DFT results

HgCdSeTe (Pmm2), lattice parameters set to HgZnSeTe values
functional: PET-OMat-S (machine-learned potential)
remark: without LO-TO splitting
highest zone-center phonon: 195 cm-1

MgCd₂HgTe₄ (Amm2)
functional: PET-MAD-S 1.6 (machine-learned potential)
remark: without LO-TO splitting
highest zone-center phonon: 251 cm-1

paraguanajuatite (Bi₂Se₃), at 6 GPa
functional: GFN1-xTB (tight binding)
remark: without LO-TO splitting
highest zone-center phonon: 221 cm-1
experimental value: Bi2Se3 (rhombohedral, R-3m) at ambient pressure: highest zone-centre phonon 174 cm⁻¹ (Raman spectroscopy)

RuCo₂NiSi₈ (R3m)
functional: PET-OMat-S (machine-learned potential)
remark: without LO-TO splitting
highest zone-center phonon: 365 cm-1